Calculated properties

With DFT-PBEsol, we obtain for MgCO$_{3}$ [P321] (-2% uniaxial strain along [0001]) a computed energy gap of 4.86 eV. Calculations on Al$_{4}$BNAs$_{4}$ [R3m] (on the lattice of Al4BNP4) with DFT (r2SCAN) yield a computed energy gap of 0.20 eV. Calculations on Mg3Zr2TiN6 [C2/m] with DFT-PBEsol yield a computed energy gap of 0.73 eV. Calculations on BaCa2P2 [P-3m1] with revM11 yield a computed energy gap of 6.71 eV. With BEEF-vdW, we obtain for K$_{2}$GeBr$_{4}$ [C2/m] a computed energy gap of 2.48 eV. Calculations on B$_{3}$P$_{2}$Sb [P3m1] (+1.5% biaxial strain in the (0001) plane, other dimensions held) with revTPSS yield a computed energy gap of 0.23 eV. With hybrid DFT (HSE06), we obtain for B$_{4}$PAs$_{2}$Sb [R3m] (+0.5% biaxial strain in the (11-20) plane) a computed energy gap of 1.09 eV. Calculations on Fr2MoOI5 [I4mm] (-4.5% uniaxial strain along [110]) with r2SCANh (remark: not the ground state) yield a computed energy gap of 1.60 eV. Calculations on PdPt$_{2}$TeS$_{5}$ [Cm] with HSE06+D3(BJ) yield a computed energy gap of 0.28 eV. Calculations on Hf$_{2}$GeTiO$_{8}$ [Cmm2] with PBEsol+U yield a computed energy gap of 2.18 eV. With hybrid DFT (HSE06), we obtain for ordered Sc$_{0.75}$Ga$_{0.25}$N [Cmmm] (on the lattice of Sc3InN4) a computed energy gap of 1.67 eV. Measurements on Li2SnS3 (C2/c) find a band gap of 2.38 eV. Calculations on Li$_{2}$SnS$_{3}$ [Imm2] with EV93 yield a computed energy gap of 2.07 eV. Calculations on Sr$_{2}$BiH$_{2}$ [I4/mmm] (on the lattice of Sr2BiF2) with AM05 yield a computed energy gap of 0.00 eV. Calculations on Sn8GeSi [I-4] with hybrid DFT (HSE06) yield a computed energy gap of 0.00 eV. With PBE0-1/3+SOC, we obtain for BaRaPb$_{2}$F$_{8}$ [P4/mmm] a computed energy gap of 6.31 eV. Calculations on Ga5AlP2As4 [R3] (+2.4% uniaxial strain along [1-100]) with hybrid DFT (HSE06) yield a computed energy gap of 1.41 eV.